ScTaAg2Ga2 (space group Pmc21) | DFT (r2SCAN) | formation enthalpy -0.20 eV/atom
lead selenide (PbSe) (space group Cmcm) | DFT (LDA) | me* 0.11 m_0 [experiment: PbSe (NaCl type, Fm-3m): electron mass 0.3 m_e (300 K, density-of-states)]
magnesium cobalt oxide (Mg3Co5O8) (space group P3m1) | rigid-ion Morse (force field) (remark: not the ground state; without LO-TO splitting) | highest optical phonon frequency at Γ 668 cm⁻¹
Co2Al6B4O17 (space group Cm) | PBE+U | formation enthalpy -2.97 eV/atom
titanium vanadium oxide (TiVO4) (space group Cmmm) | DFT (PBE) | density of states at the Fermi level 0.476 states/eV per atom | spin polarization around the Fermi energy 100 % | maximum atom-resolved spin moment 0.953 μ_B
lutetium indium tantalum oxide (LuInTa2O8) (space group P2), +3% biaxial strain in the (001) plane | DFT (PBEsol) | volume per atom 12.7 Å³/atom
ZnO (space group F-43m) | DFT (LDA) | volume per atom 11.4 Å³/atom [experiment: ZnO (P63mc): volume 11.90 Å³/atom (293 K, diffraction)]
wurtzite InAs, +1% biaxial strain in the (0001) plane | DFT (PBEsol) (remark: without LO-TO splitting) | highest optical phonon frequency at Γ 205 cm⁻¹ [experiment: InAs (P63mc): highest zone-centre phonon 217.2 cm⁻¹ (nanostructure, 78 K, Raman scattering)]